Calculated properties

GGA-PBEsol predicts that Ge_Al in ZnAl2O4 spinel (Fd-3m, No. 227) (1 in 8) has a substitution energy of 5.68 eV.
HSE06@PBE gives Si2GeN4 (P21/m) a computed band gap of 5.22 eV.
LDA predicts that a 2D sheet of W2Te3S has a valence band maximum below the vacuum level of 5.04 eV.
GGA-PBEsol predicts that the (100) LiSnSb surface (Cmc21, No. 36) (6.4 Å film) has a γ_surf of 0.42 J/m^2.
LDA gives the (11-20) TaNbN2 surface (P-6m2, No. 187) (5.8 Å film) a WF of 4.43 eV.
PBE0@PBE gives a 2D sheet of epsilon-InSe (P-6m2, No. 187) (3 layers) a computed direct band gap of 1.937 eV. In experiments on InSe (P-6m2), the optical gap is 1.9 eV (film, 2 layers, 300 K, photoluminescence).
PBE+D2 predicts that Si2GeC (P-4m2, No. 115) (remark: doubtful: the cell and its end members may not have kept one structure) has a formation energy referenced to the F-43m phases of SiGe and SiC of 408.8 meV per atom.
PBE+D3(BJ) predicts that MoReS4 (Pmma, No. 51) has a unit-cell parameter a of 12.06 angstrom, a unit-cell parameter b of 3.111 angstrom, a c of 5.443 angstrom, a ρ_calc of 6.674 g/cm³, an average nearest-neighbor distance of 2.388 angstrom and an average interlayer distance d of 6.029 angstrom.
optB88-vdW predicts that W2Mo3S3Se7 (Cm, No. 8) (remark: doubtful: it includes the strain energy of another functional's geometry) has a formation energy per atom of -0.73 eV/atom.
r2SCAN+D3(BJ) predicts that neutral V_Pt in ZrPtSe3Te (P3m1, No. 156) (24-atom cell) has a near-Fermi-level density of states (DOS, window half-width ≈ 0.4 eV) of 0.266 states/eV per atom.
GGA-PBEsol predicts that the (100) surface of epsilon-Cu3Sn (Pmmn) (4.3 Å film) has an average nearest-neighbor distance of 2.585 angstrom, a slab thickness d between the centres of the outermost atoms of 2.634 angstrom and a minimum distance between any two atoms of 2.520 angstrom.
r2SCAN+rVV10 predicts that a 2D sheet of alpha-MoO3 (2 layers) has an electron affinity of 6.87 eV. When MoO3 (Pnma) is measured, the electron affinity is 6.4 eV.